Computed values

With DFT-r2SCAN, we obtain for a substitutional vanadium impurity at the Nb site in hexagonal ordered Ta₀.₅Nb₀.₅C (P6̄m2) (on 1 of 8 sublattice sites) a lattice constant a of 3.682 Å, a lattice constant c of 4.409 Å, a mean distance from the doped site to its 5 nearest neighbours of 2.088 Å and a change in volume per atom of -1.185 %.
Calculations on rhombohedral ordered Mg₀.₅Zn₀.₅Se(101̄0) (R3̄m) (7.7 Å slab) with DFT-PBEsol yield an electron affinity of 4.64 eV.
Calculations on monoclinic Fe1 Ge2 Mo1(001) (P2₁) (9.8 Å slab) with DFT-PBE yield a net moment of 0.41 μB/atom.
Calculations on a (100) film of RbAuS (about 10 Å thick, with Hg for the outermost Au) with DFT-PBEsol yield a theoretical band gap of 0.00 eV.
Calculations on neutral antisite Sb on the As sublattice (Sb_As) in tetragonal ordered InSb₀.₅As₀.₅ (P4̄m2) (supercell of 32 atoms) with DFT-PBE yield a theoretical gap between filled and empty levels of 0.000 eV.
Calculations on 15R-ZnS(112̄0) (3.8 Å slab) with DFT (LDA) yield an electron affinity of 3.18 eV. In the lab, ZnS (zincblende, F-43m) shows an electron affinity of 3.9 eV.
With PBE+D3(BJ), we obtain for hexagonal ordered GaSe₀.₅S₀.₅ (P6̄m2) a lattice constant a of 3.695 Å, a lattice constant c of 15.62 Å, a density of 4.506 g/cm³, a mean distance to the nearest neighbour of 2.417 Å and a mean distance from Se to its 3 nearest neighbours of 2.460 Å.
With PET-OMat-S (machine-learned potential), we obtain for the (110) surface of Co2Pd (I4/mmm) (7.4 Å film) a surface energy of 1.94 J/m2.
Calculations on a substitutional Se impurity at the S site (Se_S) in pyrite-type RuS₂ (on 1 of 32 sublattice sites) with DFT-r2SCAN yield a lattice constant a of 5.643 Å, a mean distance from the doped site to its 4 nearest neighbours of 2.379 Å and a change in volume per atom of 0.549 %.
With DFT-PBEsol, we obtain for a neutral C vacancy (V_C) in trigonal C1 N2 Ti3 (P3̄m1) (supercell of 48 atoms) a density of states within about 0.4 eV of the Fermi level of 0.359 states/eV per atom.
Calculations on an isolated sheet of monoclinic Ga5 In1 Te6 (Cm) (1 monolayer) with HSE06@PBE yield an electron affinity of 3.27 eV.
With DFT-r2SCAN, we obtain for zinc-blende ZnO(110) (9.7 Å slab) an electron affinity of 4.65 eV. Measurements on ZnO (P63mc) find an electron affinity of 4.4 eV (approximate value).
Calculations on an isolated sheet of monoclinic Hf1 S1 Se1 (P2₁/m) (1 monolayer) with PBE+D3(BJ) yield an electron affinity of 5.02 eV.
Calculations on a neutral Se-on-As antisite in LiAsSe2 (C2/m) (32-atom cell) with DFT-r2SCAN yield a mean outward shift of the defect site's first shell of neighbours of 0.062 Å and a largest shift of a host atom of 0.166 Å.
With DFT (LDA), we obtain for Cu3Au-type MnNi₃(111) (8.1 Å slab) (remark: doubtful: it includes the strain energy of another functional's geometry) a surface energy of 2.70 J/m2.
Calculations on a substitutional Cl impurity at the Se site (Cl_Se) in trigonal Cd1 S1 Se1 Zn1 (P3m1) (on 1 of 9 sublattice sites) with DFT-PBEsol yield a substitution energy of 0.32 eV.
Calculations on C substituting for N (next to 6 Al) in Al3GaN4 (Pm-3m) (1 in 16) with r2SCAN+D3(BJ) yield a theoretical widest gap near the Fermi level of 2.038 eV and a theoretical gap between filled and empty levels of 0.000 eV. Experimentally, Al3GaN4 (alloy, P63mc) has a band gap of 5.2 eV (film, doped, 295 K, photoluminescence).
With DFT-r2SCAN, we obtain for Rb4B4Se5S7 (P1) a density of 3.296 g/cm³, a mean distance to the nearest neighbour of 2.260 Å, a lattice constant a of 5.907 Å, a lattice constant b of 7.157 Å, a lattice constant c of 12.29 Å and a mean distance from Se to its nearest neighbour of 2.105 Å.
With DFT-PBE, we obtain for orthorhombic Al2 Ni1 Pt1(100) (Pmn2₁) (6.2 Å slab) a mean distance to the nearest neighbour of 2.473 Å, a distance between the film's outermost nuclei of 4.116 Å and a shortest distance between two atoms of 2.430 Å.
With MACE-MPA-0 (machine-learned potential), we obtain for orthorhombic ordered Ga₀.₈Al₀.₂As (Imm2) an energy of formation of -0.38 eV/atom.
Calculations on monoclinic In1 N3 Sc1 Y1 (C2/m) with DFT-PBEsol (remark: without LO-TO splitting) yield a top optical phonon of 559 cm-1.
With MACE-MPA-0+D3(BJ) (machine-learned potential), we obtain for an isolated sheet of monoclinic Cl2 Ge1 P2 Zn2 (C2) (1 monolayer) (remark: doubtful: it relaxed to a cell whose proportions differ from the given one's by over 8%) an energy of formation of -0.22 eV/atom.
With revPBE, we obtain for an isolated sheet of ordered GeTe₀.₂₅Se₀.₇₅ (remark: doubtful: it includes the strain energy of another functional's geometry) an energy of formation of -0.16 eV/atom.
With DFT-HSE06, we obtain for the (11-20) surface of B2AsSb (R3m) (3.5 Å film) an ionization energy of 5.66 eV.
With DFT-PBE, we obtain for NaAgSc2Se4 (P4/mmm) an energy of formation of -1.16 eV/atom.
With DFT-PBEsol, we obtain for neutral interstitial Ca (Caᵢ) in hexagonal Ca1 Mg14 Nb1 (P6̄m2) (supercell of 48 atoms) a largest shift of a host atom of 4.386 Å.
With SCAN, we obtain for β-Si₃N₄(0001) (7.3 Å slab) an electron affinity of 3.88 eV. When Si3N4 (amorphous) is measured, the electron affinity is 2.1 eV.
Calculations on neutral antisite Ga on the Mg sublattice (Ga_Mg) in rhombohedral Al3 Ga1 Mg2 O8 (R3̄m) (28-atom host supercell, chemical potentials taken from the elemental phases) with SevenNet-0 (machine-learned potential) yield a defect formation energy of 3.56 eV.
Calculations on a neutral Al-on-Cu antisite (4-fold site) in Cu3In2AlO6 (C2/m) (36-atom cell, from the pure elements) with r2SCAN+D3(BJ) yield a defect formation energy of -0.59 eV.
Calculations on tetragonal Au4 Cr1 (I4/m) with RPBE yield a net moment of 0.82 μB/atom.
With DFT-r2SCAN, we obtain for an isolated sheet of litharge (PbO) (1 monolayer) an electron affinity of 1.70 eV.
Calculations on a (111)-cut slab of Ga1 Ni3 (film thickness ~8 Å) with RPBE yield a density of states within about 0.2 eV of the Fermi level of 0.951 states/eV per atom, a spin polarisation near the Fermi level of -44.54 % and a largest spin moment on one atom of 0.299 μB.